{"compound": "Hf2B3C", "space_group": "Imm2, #44", "system": "uniaxial strain ε = -2% along [010]", "method": "r2SCAN", "density of states within about 0.2 eV of the Fermi level [states/eV per atom]": 0.275, "energy relative to the unstrained cell [meV/atom]": 3.628, "uniaxial stress, positive in tension [GPa]": -5.838}
{"compound": "HfFeCu4", "space_group": "F-43m", "method": "mBEEF", "volume [Å³/atom]": 13}
{"compound": "SrTiV2O8", "space_group": "C2/m, #12", "method": "RS-DDH", "calculated smallest direct gap [eV]": 4.422}
{"compound": "Au2CuSb4", "space_group": "R-3m, #166", "method": "HSE06", "volume [Å³/atom]": 24}
{"compound": "delafossite LaCuO2", "space_group": "R-3m, #166", "system": "under biaxial strain of +1.5% in the (11-20) plane", "method": "PBEsol", "remark": "doubtful", "hole mass (harmonic mean over directions) [m_e]": 2.113}
{"compound": "Ta3W2Mo3", "space_group": "Pmmm, #47", "method": "LDA", "calculated band gap [eV]": 0.0}
{"compound": "Cs2NpCl6", "space_group": "Fm-3m", "method": "LDA+U", "largest spin moment on one atom [μB]": 3.286}
{"compound": "K4Na2PBi", "space_group": "P-6m2, #187", "method": "mTASK", "hole mass (harmonic mean over directions) [m_e]": 0.919}
{"compound": "C2H5F6N2Bi", "space_group": "P2_1/c, #14", "method": "PET-MAD-S 1.6+D3(BJ) (machine-learned potential)", "remark": "without LO-TO splitting", "top optical phonon [cm-1]": 3404}
{"compound": "Ba2TiNbO6", "space_group": "P4/mmm, #123", "method": "r2SCAN", "density of states within about 0.2 eV of the Fermi level [states/eV per atom]": 0.231}
{"compound": "copper(II) fluoride", "space_group": "Pa-3, #205", "method": "r2SCAN", "density of states within about 0.4 eV of the Fermi level [states/eV per atom]": 0.487, "spin polarisation near the Fermi level [%]": -100, "largest spin moment on one atom [μB]": 0.755, "measured": "CuF2 (monoclinic distorted rutile, P21/c): ordered moment = 0.75 μB (for Cu, neutron powder diffraction)"}
{"compound": "RaSr2PdO5", "space_group": "Immm", "method": "HSE06", "remark": "doubtful", "calculated band gap [eV]": 1.1}
{"compound": "BaSrCd4O6", "space_group": "C2/m", "method": "PBEsol", "mean distance from the Cd site to its 6 nearest neighbours [Å]": 2.400}
{"compound": "In7GaSe4S4", "space_group": "P3m1, #156", "system": "+1.5% axial strain along [0001] at fixed cross-section", "method": "HSE06+D3", "calculated band gap [eV]": 1.5}
{"compound": "Sn2Te3", "space_group": "P1, #1", "system": "under biaxial strain of +0.5% in the (001) plane", "method": "HSE06", "calculated band gap [eV]": 0.7}
{"compound": "C14H12Cl6Si2", "space_group": "P-1", "system": "at 1.5 GPa", "method": "PET-OMat-S+D3(BJ) (machine-learned potential)", "volume [Å³/atom]": 12, "measured": "C14H12Cl6Si2 (P-1) at ambient pressure: volume = 13.78 Å³/atom (293 K, diffraction)"}
{"compound": "MgPbP2", "space_group": "I-42d", "system": "+0.8% uniaxial strain along [001]", "method": "HSE06", "onset of strong absorption (10 per μm) [eV]": 2.031, "reflectance at 589 nm [%]": 36.80, "refractive index at 589 nm": 3.981, "extinction coefficient at 589 nm": 0.621, "refractive index at 193 nm": 1.787, "extinction coefficient at 193 nm": 2.431}
{"compound": "WMo2Se6", "space_group": "P-6m2, #187", "system": "under biaxial strain of -3% in the (0001) plane", "method": "r2SCAN", "hole mass (harmonic mean over directions) [m_e]": 0.732}
{"compound": "ZrTaV4", "space_group": "I212121", "method": "HSE06", "remark": "doubtful: it includes the strain energy of another functional's geometry", "energy relative to the Pmma order [meV/atom]": -2.402}
{"compound": "HfSeHBr", "space_group": "R3m", "method": "vdW-DF2", "elastic constant C13 [GPa]": 7.67, "elastic constant C33 [GPa]": 34.69, "elastic constant C44 [GPa]": 5.04, "Poisson's ratio (Hill average)": 0.287}
{"compound": "Cr3Sn", "space_group": "Pm-3n", "method": "PBEsol", "volume [Å³/atom]": 13}
{"compound": "ScBi2SeS3Cl", "space_group": "Cm, #8", "system": "+1.5% biaxial strain in (001), no Poisson relaxation", "method": "HSE06", "mean distance to the nearest neighbour [Å]": 2.701, "shortest distance from Cl to its first shell of neighbours [Å]": 3.177, "longest distance from Cl to its first shell of neighbours [Å]": 4.218}
{"compound": "LuInO3", "space_group": "R3c, #161", "system": "lattice fixed to that of LuBiO3", "method": "TASK", "mean electron mass [m_e]": 0.35}
{"compound": "Hf2Ti2In", "space_group": "Pmmm, #47", "system": "under biaxial strain of -1% in the (001) plane", "method": "r2SCAN", "density of states within about 0.2 eV of the Fermi level [states/eV per atom]": 1.065, "mean in-plane stress, positive in tension [GPa]": -1.745}